Computed values

Crystal & Symmetry & Functional & Remark & Result & experiment \\
\hline
Tl$_2$Ba$_2$CaCu$_2$O$_8$ & #139 & revTPSS & - & net magnetic moment 0.00 μB per atom & - \\
ThSi2-type BaGe$_2$ & #141 & rVV10 & - & lattice constant a 4.838 Å; lattice constant c 15.040 Å & a = 4.755, c = 14.731 Å (diffraction) \\
oldhamite (CaS) & - & r2SCAN0 & - & electronic permittivity 4.22 & - \\
beta-CdTeO$_3$ & - & PBE0 & - & formation energy -1.10 eV per atom & CdTeO3 (phase not stated): formation enthalpy -645.6 kJ/mol (crystalline) \\
cubic GaP & - & LAK & - & TO phonon at Γ 351 cm⁻¹ & zone-centre TO phonon 367.3 cm⁻¹ (sphalerite, 298 K, Raman scattering) \\
δ-TiH$_2$ & #225 & LAK & - & formation energy -0.50 eV per atom & formation enthalpy -140 kJ/mol, or -0.483 eV per atom \\
perovskite KCoF$_3$ & #221 & RPBE & - & electronic permittivity 2.81 & electronic permittivity 2.25 (cubic perovskite) \\
C & #227 & DFT (LDA) & - & static dielectric constant 5.8 & static permittivity 5.7 (diamond, CVD) \\
Cs$_2$AgBiBr$_6$ double perovskite & - & revPBE & without LO-TO splitting & highest zone-center phonon frequency 149 cm⁻¹ & highest zone-centre phonon 177 cm⁻¹ (by Raman spectroscopy, on a single crystal) \\
Na$_3$VB$_6$O$_{13}$ & #19 & r2SCAN+rVV10 & - & formation energy -2.58 eV per atom & - \\
PbF$_2$ & #225 & HSE06+D3 & - & static dielectric constant 31.5 & static permittivity 29.3 (cubic, temperature doubtful, printed as about 20 K) \\
orthorhombic perovskite TmFeO$_3$ & - & DFT (LDA) & - & volume 9.5 Å³ per atom & volume 11.10 Å³/atom (diffraction) \\